We ran HSE06 on post-perovskite MgGeO3 (Cmcm) and found that its calculated smallest direct gap is 4.735 eV. Experimentally, MgGeO3 (Pbca) has an optical gap of 5.68 eV (polycrystal, 295 K, diffuse reflectance).
We ran HSE06 on trigonal silver aluminum disulfide (P3m1) and found that its calculated smallest direct gap is 2.958 eV. Experimentally, AgAlS2 (I-42d) has a band gap of 3.13 eV (single crystal, room-temperature gap).
We ran mTASK on monoclinic K3Nb2S11 (C2/c) and found that its calculated smallest direct gap is 2.269 eV.
We ran HSE06 on orthorhombic ordered Sn0.1Ge0.1Si0.8 (Imm2) (+2% uniaxial strain parallel to [001]) and found that its calculated smallest direct gap is 0.923 eV, its energy relative to the unstrained cell is 3.285 meV/atom and its uniaxial stress, positive in tension is 2.485 GPa.
When monoclinic C2Cl6Zn (P2_1/c) (under an applied pressure of 2 GPa) is calculated with LDA, the calculated smallest direct gap is 3.511 eV.
When trigonal La2Y3LuO9 (P3m1) (-2.4% uniaxial strain parallel to [0001]) is calculated with HSE06@PBE, the calculated smallest direct gap is 5.666 eV.
We ran HSE06 on rhombohedral ordered Hg0.4Cd0.6Te (R3m) and found that its calculated smallest direct gap is 0.676 eV.
We ran HSE06 on rhombohedral Na3LaCl6 (R3) and found that its calculated smallest direct gap is 6.786 eV.
We ran LDA on K2NiF4-type calcium orthogermanate (uniaxially strained by +1.5% along [110], zero transverse strain) and found that its calculated smallest direct gap is 3.622 eV.
When alpha-lead monoxide (+2.25% shear, axes [100] and [001]) is calculated with SG4, the calculated smallest direct gap is 2.217 eV. Experimentally, unstrained PbO (P4/nmm) has a smallest direct gap of 2.84 eV (300 K, optical absorption).
We ran HSE06 on monoclinic Ag2YGaGeO6 (C2) and found that its calculated smallest direct gap is 2.889 eV and its hole mass (harmonic mean over directions) is 1.498 m_e.
When monoclinic Li4YSc3Te8 (C2/m) is calculated with HISS+SOC, the calculated smallest direct gap is 1.264 eV and the hole mass (harmonic mean over directions) is 0.240 m_e.